First-principles data

GW (G₀W₀@PBE) predicts that KNbO3 (space group Pm-3m) has a calculated band gap Eg of 2.5 eV.
PBE+U predicts that lithium titanium manganese oxide (Li2Ti2MnO7) (space group P21/m) has a formation energy of -2.8 eV per atom.
GGA-PBEsol predicts that Hf3CN2 (space group P21/m) (+2% biaxial strain in the (001) plane) has a calculated band gap Eg of 0.0 eV.
Experiment gives Se (P3121) a bulk modulus of 8.3 GPa (298 K). LDA gives Se (space group P3121) a bulk elastic modulus of 46 GPa.
As measured, unstrained MgTe (wurtzite, P63mc) has a = 4.53, c = 7.34 Å and a density of 3.86 g/cm³ (calculated (X-ray) density). GGA-PBE predicts that wurtzite MgTe (-3% equibiaxial strain in (10-10)) has a c of 7.274 Å, a ρ of 3.774 g/cc, a mean nearest-neighbour distance of 2.786 Å, a shortest Te–X distance (X in the first shell) of 2.786 Å, a d_max from Te to its first coordination shell of 2.810 Å and a relative change in the (10-10) interplanar spacing of 3.064 %.
MS2 predicts that lanthanum rhodium germanide (LaRhGe3) (space group I4mm) (-1% equibiaxial strain in (001)) has a DOS within ~0.2 eV of EF of 0.312 states/eV per atom.
HSE06+D3(BJ) predicts that a 2D sheet of Bi3SbTe6 has a valence band maximum below the vacuum level of 5.5 eV.
PBE+D3(BJ) gives tin zinc oxide (SnZnO2) (space group P4mm) (P = 4 GPa) a cell length a of 3.847 Å, a c of 4.012 Å, a ρ of 6.043 g/cc, a mean nearest-neighbour distance of 2.062 Å, a shortest O–X distance (X in the first shell) of 2.010 Å and a d_max from O to its first coordination shell of 2.219 Å.
HSEsol gives lead cadmium iodide (PbCdI4) (space group P3m1) (+3.6% equibiaxial strain in (0001)) (remark: doubtful: the step to a band edge, which was taken from another method's bands, may not hold here) a calculated lowest direct bandgap of 2.814 eV.
GGA-PBE gives CSi9 (space group R3m) a D(EF) of 0.040 states/eV per atom.
GGA-PBEsol gives Sc2GaAlN4 (space group Imm2) (+1.5% uniaxial strain along [010]) a d_max from Sc to its first coordination shell of 2.275 Å and a mean transverse normal strain of -0.369 %.
PBE+D3(BJ) gives Mo2ReS5Se (space group P3m1) a cell length a of 3.190 Å, a c of 17.95 Å, a ρ of 6.483 g/cc and a mean nearest-neighbour distance of 2.412 Å.
In the lab, Ga (pseudotetragonal, Cmce) shows a bulk modulus of 56.9 GPa (273 K). PET-MAD-S 1.6 (machine-learned potential) predicts that Ga (space group Fm-3m) has a bulk elastic modulus of 47 GPa.
PW91 gives a 2D sheet of bismuth iodide (BiI3) (remark: without LO-TO splitting) a highest-frequency Γ mode without LO–TO splitting of 148 cm^-1.
GGA-PBE predicts that ordered Mg0.75Zn0.25O (space group R-3m) (-1% equibiaxial strain in (0001)) has an atomic volume of 10 Å³/atom.
HSE gives La2Cl3Br3 (space group P-6) a calculated band gap Eg of 5.0 eV.
MS2 gives Ce2GaSb4As (space group I4mm) a DOS within ~0.2 eV of EF of 0.868 states/eV per atom.
LDA (VWN) predicts that NbPtAl2 (space group I-4m2) (on the lattice of NbNiAl2) has a calculated band gap Eg of 0.0 eV.
MACE-MPA-0+D3(BJ) (machine-learned potential) gives InAlAsSb (space group Pmm2) (+1.2% uniaxial strain along [001]) (remark: without LO-TO splitting) a highest-frequency Γ mode without LO–TO splitting of 316 cm^-1.
PBE+D3(BJ) predicts that CsPbClBr2 (space group P4/mmm) has an atomic volume of 40 Å³/atom.
GGA-PBEsol predicts that TaNb3As2P2 (space group Cm) (+0.5% equibiaxial strain in (001)) has a d_max from P to its first coordination shell of 2.544 Å and a relative change in the (001) interplanar spacing of -0.419 %.
HSE06@PBE gives Li16Ta2N8O (space group R-3) a calculated band gap Eg of 4.5 eV.
HSE06@PBE predicts that indium gallium aluminum arsenide (InGa3Al2As6) (space group C2) has a calculated lowest direct bandgap of 1.178 eV.
In the lab, unstrained CsCdBr3 (P63/mmc) shows an optical gap of 4.1 eV (experimental value quoted from earlier work). PBE0 gives hexagonal CsCdBr3 (+1% strain along [0001], no Poisson relaxation) a calculated band gap Eg of 4.7 eV.